When MoO3 (space group I23) is calculated with HSE06, the volume per atom is 13.9 Å^3/atom. Experimentally, MoO3 (Pnma) has a volume of 12.69 Å³/atom (diffraction). We ran r2SCAN+rVV10 on Cd4ZnS5 (space group R3m) and found that its incompressibility is 65 GPa. When the GeAs2Se4 (111) surface (space group P4_2/m) is calculated with r2SCAN+rVV10, the surface energy per unit area is 0.36 J/m^2. We ran PBEsol on LaNi4Si (space group Cmmm) and found that its volume per atom is 13.8 Å^3/atom. We ran the study of doping limits (r2SCAN, against HSE06's band edges) on Ba2HgWO6 (space group I4/m) and found that its E_pin(p-type) − E_VBM is 1.42 eV and its EC − EF at the n-type doping limit is 1.53 eV. We ran r2SCAN+rVV10 on the HfSb (10-10) surface (space group P6_3/mmc) and found that its surface energy per unit area is 1.28 J/m^2. When the (001) surface of V4O9 (space group C2/m) is calculated with r2SCAN, the vacuum work function is 6.68 eV. We ran PBEsol on the Ac3O4 (0001) surface (space group P-3m1) and found that its vacuum work function is 3.19 eV. We ran an estimate of Ce³⁺'s light (PBEsol ΔSCF and a learned potential's force constants, scaled to measurement) on CaMgW2O8 (space group P2_1/c) and found that its estimated photon energy of 5d → 4f emission from trivalent cerium is 3.15 eV. When WS3 (space group Amm2) is calculated with HSE06, the calculated band gap is 1.66 eV. When LaRhAs (space group I41md) is calculated with HSE06, the calculated band gap is 0.00 eV. When TaNbInC (space group P6_3/mmc) is calculated with r2SCAN, the net magnetization is 0.00 Bohr magnetons per atom. We ran r2SCAN on BaHfN2 (space group Pna2_1) and found that its ΔEf is -1.54 eV atom⁻¹. We ran r2SCAN on KTaSe3 (space group Pnma) and found that its volume per atom is 26.8 Å^3/atom. We ran r2SCAN on the V6TcRh (104) surface (space group I4/mmm) and found that its vacuum work function is 3.97 eV. When PtN2 (space group Pa-3) is calculated with HSE06, the calculated band gap is 2.54 eV. We ran HSE06+D3 on Mo2O4(AsO4)F (space group P-42_1m) and found that its volume per atom is 11.7 Å^3/atom. We ran r2SCAN on SrCa2N2 (space group C2/m) and found that its calculated band gap is 1.32 eV. We ran r2SCAN+rVV10 on W7HgTeSe (space group P4/nmm) and found that its volume per atom is 18.7 Å^3/atom. We ran HSEsol on BiCu12Cd5InGe5Te24 (space group C2) and found that its volume per atom is 28.5 Å^3/atom. When BaPd5Si (space group P4/mmm) is calculated with r2SCAN, the crystallographic density Dx is 9.25 g/cm^3, the ΔE vs. competing phases is 169 meV/atom, the crystal binding energy relative to isolated atoms is 4.34 eV atom⁻¹ and the DOS at EF is 0.18 per eV per atom. When the BaLa2MnO5 (102) surface (space group I4/mcm) is calculated with r2SCAN (remark: on (102), next to Mn), the r2SCAN final-state (FS) energy of H2 split into neighbouring adsorbates is 0.28 eV. We ran band alignment in G0W0 (on r2SCAN's bands) on the (11-1) surface of ScTaO4 (space group P21/c) and found that its G0W0 ionization potential is 8.72 eV and its EA (G0W0, most stable surface) is 4.15 eV. We ran r2SCAN on LuHfTaN4 (space group P2_1/c) and found that its modulus of rigidity (G) is 139 GPa and its tensile modulus is 346 GPa. When the (101) surface of Pt3Pb3Bi4 (space group P4/m) is calculated with r2SCAN, the surface energy per unit area is 0.50 J/m^2. We ran PBEsol on the LaPtGe (112) surface (space group I4_1md) and found that its surface energy per unit area is 1.05 J/m^2. We ran r2SCAN+rVV10 on KCu2GeSe4 (space group I-42m) and found that its crystallographic density Dx is 5.01 g/cm^3, its ΔE vs. competing phases is 89 meV/atom, its crystal binding energy relative to isolated atoms is 3.47 eV atom⁻¹ and its DOS at EF is 0.47 per eV per atom. When the AcNi2As2 (101) surface (space group Pnma) (spin-paired calculation) is calculated with PBEsol, the surface energy per unit area is 1.15 J/m^2. When the MnAl2B (001) surface (space group Pmmm) is calculated with r2SCAN, the surface energy per unit area is 1.08 J/m^2. We ran the study of a defect (r2SCAN, against HSE06's band edges) on a nitrogen-for-oxygen substitution (NO) in BaSrCu4O4 (space group I-4m2) and found that its defect formation energy for a midgap Fermi level, minimized over the allowed atomic chemical potentials is 3.14 eV. When V6Ni20ZnGa (space group P2_1/m) is calculated with HSE06, the calculated band gap is 0.00 eV. We ran r2SCAN+rVV10 on Sn3O4 (space group Pca2_1) and found that its crystallographic density Dx is 6.16 g/cm^3, its ΔE vs. competing phases is 51 meV/atom and its crystal binding energy relative to isolated atoms is 4.74 eV atom⁻¹.